First-principles data

Zn2SeTe (P3m1) | Stillinger-Weber (force field) | volume 26 Å³/atom
tetragonal Ca (I4/mmm) | PBEsol | volume 40 Å³/atom; vs measured: Ca (Fm-3m): volume = 43.63 Å³/atom (299 K, diffraction)
monoclinic ordered AgInSe0.5Te1.5 (C2), -2.4% biaxial strain in the (001) plane | PET-MAD-S 1.6+D3(BJ) (machine-learned potential) | volume 31 Å³/atom
cubic MnGa4 (Im-3m) | PET-OMat-S (machine-learned potential) | volume 18 Å³/atom
rhombohedral In5N2As3 (R3m), +1.6% uniaxial strain along [0001] | PET-OMAD-S (machine-learned potential) | volume 23 Å³/atom
GaAlAs2 (P3m1), +2.4% biaxial strain in the (0001) plane | GFN1-xTB (tight binding) | volume 24 Å³/atom
cubic Au3In (Pm-3m) | PBE | volume 19 Å³/atom; vs measured: Au3In (Pmmn): volume = 17.98 Å³/atom (diffraction)
trigonal BiGa2N3 (P3m1) | LDA | volume 14 Å³/atom
monoclinic Hf2Zr5N7 (C2/m), +1.2% biaxial strain in the (010) plane | PBE | volume 12 Å³/atom
W2GeSi3 (C2/m), +1% uniaxial strain along [100] | PBEsol | volume 14 Å³/atom
GeSi2O6 (C2), -2% biaxial strain in the (001) plane | PBEsol | volume 13 Å³/atom
hexagonal TaSSe (P6_3mc) | PBE+D3(BJ) | volume 20 Å³/atom
triclinic BaCdAs2O7 (P-1) | PBEsol | volume 15 Å³/atom
cristobalite-type BAsO4 (I-4), +1% biaxial strain in the (110) plane | LDA | volume 11 Å³/atom; vs measured: unstrained BAsO4 (I-4): volume = 11.26 Å³/atom (diffraction)
rock-salt ScN, -1.5% biaxial strain in the (001) plane | LDA | volume 11 Å³/atom; vs measured: unstrained ScN (Fm-3m): volume = 11.46 Å³/atom (diffraction)
orthorhombic In7PAs3Sb3 (Imm2), -1% biaxial strain in the (001) plane | PBE | volume 32 Å³/atom
orthorhombic ordered Ge0.8Si0.2 (Imma), -1.5% biaxial strain in the (001) plane | PBEsol | volume 22 Å³/atom
trigonal TaMoSSe3 (P3m1), +1% biaxial strain in the (0001) plane | PBE+D3(BJ) | volume 20 Å³/atom
tetragonal RbCu4S3 (P4/mmm) | PBEsol | volume 17 Å³/atom
K3B2Nb3O12 (P31m), +0.8% biaxial strain in the (0001) plane | PBEsol | volume 13 Å³/atom; vs measured: unstrained K3B2Nb3O12 (P31m): volume = 13.16 Å³/atom (diffraction)
hexagonal ordered Cd0.5Zn0.5S (P6_3mc), -2% biaxial strain in the (10-10) plane | Stillinger-Weber (force field) | volume 22 Å³/atom
orthorhombic HfCoIrSi2 (Cmme) | PBEsol | volume 14 Å³/atom
CsCl-type RuSi (Pm-3m) | PBEsol | volume 12 Å³/atom
orthorhombic VCoAg (Imm2), +3% biaxial strain in the (001) plane | PBE (remark: doubtful) | volume 14 Å³/atom
14H-SiC, -3.6% biaxial strain in the (0001) plane | GFN1-xTB (tight binding) | volume 11 Å³/atom; vs measured: unstrained SiC (P3m1): volume = 10.35 Å³/atom (diffraction)
hexagonal ordered Mo0.5W0.5Te2 (P-6m2) | rVV10 | volume 27 Å³/atom
trigonal Na2FeO2F (P-3m1) | PBE+U | volume 11 Å³/atom
monoclinic AgCu5Sn2 (Pm) | MACE-MPA-0 (machine-learned potential) | volume 15 Å³/atom
C7Si3 (R3m) | PBEsol | volume 9 Å³/atom
trigonal Ti2VCN2 (P-3m1) | GFN1-xTB (tight binding) | volume 9 Å³/atom
rhombohedral ordered MgS0.2Te0.8 (R3m) | MACE-MPA-0 (machine-learned potential) | volume 32 Å³/atom
orthorhombic ordered Ga1.5Al0.5NAs (Cmm2), +1% biaxial strain in the (001) plane | PBEsol | volume 16 Å³/atom